First-principles data

We ran DFT (r2SCAN) on TiW2Si6 (C222) and found that its ΔHf is -0.36 eV/atom.
When C2 Ge1 Ta4 (Cmcm) is calculated with DFT (r2SCAN), the net magnetization is 0.00 μB per atom.
We ran r2SCAN, for the best-conducting or the mean polarisation on In2 La4 O1 (I4/mmm) (remark: above a zero of ε1 at 0.17 eV that is too damped to count) and found that its lowest plasmon energy ħω_p (highest-conductivity or averaged polarization) is 10.87 eV.
We ran Boltzmann equation in r2SCAN on Cd1 K2 O2 (Pbcn) and found that its proportion of the phonon thermal conductivity due to interband tunnelling at room temperature in r2SCAN is 16.37 %, its highest-to-lowest directional ratio of lattice thermal conductivity κl at room temperature obtained by solving the BTE with r2SCAN force constants is 1.76, its r2SCAN BTE phonon thermal conductivity κph in the direction of poorest heat conduction at room temperature is 1.37 W/mK, its mean relative phonon linewidth at room temperature (r2SCAN) is 5.6 % and its directionally averaged lattice thermal conductivity κL at room temperature from the r2SCAN phonon BTE is 1.85 W/mK.
We ran DFT (r2SCAN) on the (102) surface of CdBeSe2 (I-42d) and found that its ionization energy is 6.12 eV.
When lithium cyanamide (I4/mmm) is calculated with DFT (r2SCAN), the density is 1.54 g/cm3, the E_hull (compound itself excluded from the hull) is -366 meV atom⁻¹ and the cohesive energy (E_coh) is 4.83 eV/atom. In the lab, it shows a density of 1.51 g/cm³ (tetragonal).
We ran DFT (r2SCAN) on an In2 Pd8 Po1(001) slab (P4/mmm) and found that its γ_surf is 0.84 J/m2.
We ran Boltzmann equation in r2SCAN on spinel magnesium thiochromite and found that its wave-like tunneling fraction of the lattice thermal conductivity at room temperature from the Boltzmann transport equation with r2SCAN is 1.87 % and its r2SCAN BTE mode-averaged phonon linewidth normalized by frequency at room temperature is 0.43 %.
When an In2 N3 Zr5(011̄8) slab (R3̄m) is calculated with DFT (r2SCAN), the E_vac − EF is 3.30 eV.
When As2 Ga2 Sr1 (P2/m) is calculated with phonons at Γ and the response to a field (r2SCAN), the static dielectric constant used in AMSET is 17.4 and the effective polar optical phonon energy ħω_po is 24 meV.
When wurtzite GaN (P63mc) is calculated with Boltzmann equation in the hybrid HSE06, the proportion of lattice thermal conductivity due to interband phonon tunnelling at room temperature (Boltzmann transport, HSE06) is 0.02 %, the HSE06 anisotropy ratio (max/min) of the lattice thermal conductivity at room temperature is 1.02, the phonon thermal conductivity κph at room temperature in the direction of poorest heat conduction, calculated with HSE06 is 231.75 W/mK, the HSE06 average phonon linewidth-to-frequency ratio at room temperature is 0.2 % and the orientationally averaged κph at room temperature from the BTE with HSE06 force constants is 235.04 W/mK. When GaN (P63mc) is measured, the thermal conductivity is 230 W/(m K) (295 K).
When In1 S3 Sc1 (I4₁/amd) is calculated with HSEsol, the ΔHf is -1.42 eV/atom.
We ran DFT (r2SCAN) on Ag1 In1 Mg2 (Fm3̄m) and found that its ΔHf is -0.14 eV/atom.
When F8 Mn3 Tl2 (R3̄m) is calculated with r2SCAN+U, the density is 5.18 g/cm3 and the E_hull (compound itself excluded from the hull) is 67 meV atom⁻¹.
We ran DFT (r2SCAN) on a dicalcium silicide(111) slab (Fm3̄m) and found that its ionization energy is 2.88 eV.
When kesterite-type copper zinc germanium sulfide is calculated with r2SCAN+rVV10, the net magnetization is 0.00 μB per atom.
When chalcopyrite LiInTe2 (I-42d) is calculated with r2SCAN+rVV10, the density is 4.79 g/cm3, the E_hull (compound itself excluded from the hull) is -31 meV atom⁻¹ and the cohesive energy (E_coh) is 3.07 eV/atom. When it is measured, the density is 4.87 g/cm³ (tetragonal).
When Co3V2O8 (Cmce) is calculated with r2SCAN+U, the computed Eg (direct) is 2.51 eV.
When calcium oxide (Pm3̄m) is calculated with evGW0 from r2SCAN, the Eg^dir (evGW₀) is 6.23 eV. As measured, CaO (NaCl type, Fm-3m) has a smallest direct gap of 6.88 eV (single crystal, 2 K, direct gap at X point).
When Cd1 La2 O1 (Cmcm) is calculated with DFT (r2SCAN), the B0 is 67 GPa.
We ran hybrid DFT (HSE06) on Na2 O4 Sn1 Zn1 (P2/m) and found that its computed electronic band gap is 3.44 eV.
When Se4 Sn1 Zn2 (I4̄2m) is calculated with DFT (r2SCAN), the ion-clamped dielectric constant (r²SCAN) is 6.97.
We ran DFT (r2SCAN) on Ir2 Y1 Zr3 (Fd3̄m) and found that its intermediate principal plasma energy normalized to the largest is 1, its integrated solar absorptance A_sol of an optically flat surface is 41 %, its visible light transmittance of a film 10 nm thick is 17 %, its quasi-static Q_LSPR (−ε1/ε2) at 633 nm is 0.00, its reflectance (633 nm) is 57 % and its polarization-dependent reflectance difference (633 nm) is 0 points.
When RaSr3Zr4O12 (I4mm) is calculated with r2SCANh, of the electrons alone, at long wavelengths, the Δn is 0.008 and the refractive index is 2.027.